Simulation summary

When cubic rhenium trioxide [Pm3̄m] (initialized in Pm-3m symmetry) is calculated with DFT (LDA), the volume is 13 Å³/atom. Measurements on it find a volume of 13.02 Å³/atom (diffraction).
When monoclinic sodium hexafluoroscandate is calculated with DFT-r2SCAN, the lattice constant a is 5.516 Å, the lattice constant b is 5.782 Å, the lattice constant c is 9.643 Å, the density is 2.958 g/cm³, the mean distance to the nearest neighbour is 2.090 Å and the β of the conventional cell is 123.7 °. As measured, it has a = 5.602 Å (diffraction, on the paper's own axes) and a density of 2.87 g/cm³ (β, X-ray density, X-ray diffraction).
When GeSiO4 [Cmmm] (at 3 GPa) is calculated with PBE0@PBE, the calculated smallest direct gap is 5.968 eV.
When ReSSe [P6₃mc] is calculated with optB88-vdW, the density of states within about 0.2 eV of the Fermi level is 0.919 states/eV per atom.
We ran DFT-PBEsol on HfZr2TiO8 [I-4] (+1% biaxial strain in the (001) plane) and found that its energy relative to the unstrained cell is 3.343 meV/atom and its mean in-plane stress, positive in tension is 5.101 GPa.
When TiTaAgCu₂ [I4mm] is calculated with EAM (force field), the elastic constant C11 is 192.0 GPa, the elastic constant C12 is 46.88 GPa, the elastic constant C13 is 107.8 GPa, the elastic constant C33 is 142.6 GPa and the elastic constant C44 is 64.50 GPa.
We ran PBE+D3(BJ) on indium monosulfide [C2/m] and found that its lowest optical phonon at the zone centre (negative if imaginary) is 52.95 cm⁻¹.
We ran DFT-PBEsol on KLaZr₂O₆ [I4̄2m] (biaxially strained by +2.4% in the (001) plane) and found that its mean electron mass is 1.25 m_e.
When cadmium aluminum selenide [Fd3̄m] is calculated with DFT-PBE, the mean electron mass is 0.08 m_e.
When Ir₃Te₅Se [Cm] (biaxially strained by -0.8% in the (010) plane) is calculated with DFT-PBE, the density of states within about 0.2 eV of the Fermi level is 0.197 states/eV per atom, the energy relative to the unstrained cell is 1.749 meV/atom and the mean in-plane stress, positive in tension is -1.475 GPa.
We ran DFT-PBE on Pb₂HfTiO₆ [R3m] and found that its hole mass (harmonic mean over directions) is 0.610 m_e.
When InMnO₃ [P6₃/mmc] (antiferromagnetic order between adjacent (0001) planes) is calculated with DFT-PBEsol, the density is 6.309 g/cm³ and the mean distance to the nearest neighbour is 1.972 Å.